Formula & Space group & Functional & Shear modulus [GPa] & Young's modulus [GPa] & observed \\
\hline
Ta11Pt4 & P42/mnm & r2SCAN & 110 & 287 & - \\
Sr7Mg16CdO24 & Fmm2, No. 42 & r2SCAN & 69 & 173 & - \\
NaTlBi & Pnma, No. 62 & r²SCAN+rVV10 & 6 & 17 & - \\
ReGa31Sb8As24 & R3m, No. 160 & r2SCAN & 43 & 105 & - \\
ErZrN2 & R-3m, No. 166 & r2SCAN & 164 & 396 & - \\
Bi3AsTe3 & P2_1/m, No. 11 & r²SCAN+rVV10 & 18 & 45 & - \\
Zr8N5 & C2/m, No. 12 & r2SCAN & 111 & 279 & - \\
Sr2NiGa & R3m & r2SCAN & 6 & 17 & - \\
LiSbTeO6 & R3, No. 146 & r2SCAN & 109 & 256 & - \\
IrZn4 & I4/m & PBEsol & 53 & 142 & - \\
La3Ru2Sn3 & C2/m, No. 12 & r2SCAN & 34 & 87 & - \\
NiSn2 & Pnnm, No. 58 & r2SCAN & 27 & 72 & - \\
Sr3AsN & Pm-3m, No. 221 & r²SCAN+rVV10 & 44 & 103 & - \\
Nb8Rh23Pt & P4/mmm, No. 123 & r2SCAN & 159 & 399 & - \\
Nb18VGa11 & C2 & r2SCAN & 98 & 248 & - \\
BiGaO3 & Pcca & r²SCAN+rVV10 & 45 & 117 & - \\
Sr2ZnS3 & Pnma, No. 62 & PBEsol & 32 & 80 & - \\
PtGaSe & Pca21 & r2SCAN & 22 & 62 & - \\
CuGeAsSe & R3m, No. 160 & r²SCAN+rVV10 & 31 & 82 & - \\
Hf5Si3N & P63/mcm & r2SCAN & 121 & 295 & - \\
C16 Zr2Ni & - & r²SCAN+rVV10 & 19 & 54 & Zr2Ni (I4/mcm): Young's modulus 76.82 GPa (polycrystal, film, nanoindentation) \\
Pd7Se2 & P2_1/c, No. 14 & r²SCAN+rVV10 & 36 & 100 & - \\
TiFeCoSi & F-43m & r2SCAN & 128 & 318 & - \\
TaNb4C5 & Immm & r2SCAN & 217 & 530 & - \\
LaSi2P6 & Cmc2_1, No. 36 & r2SCAN & 41 & 101 & - \\
Cu2HgGeTe3Se & Cm, No. 8 & r²SCAN+rVV10 & 23 & 60 & - \\
Na6Fe(SO4)4 & P21/c & r²SCAN+rVV10 & 24 & 62 & - \\
NiAs-type TiAs & P63/mmc & r²SCAN+rVV10 & 74 & 186 & - \\
strontium tellurate & P2_1/c, No. 14 & r²SCAN+rVV10 & 31.8 & 79.8 & - \\
CaV3O8 & C2/m, No. 12 & r²SCAN+U & 41 & 102 & - \\
Ga11O15N & P1, No. 1 & r2SCAN & 90 & 234 & - \\
SrGaSnH & P3m1, No. 156 & r²SCAN+rVV10 & 36 & 86 & - \\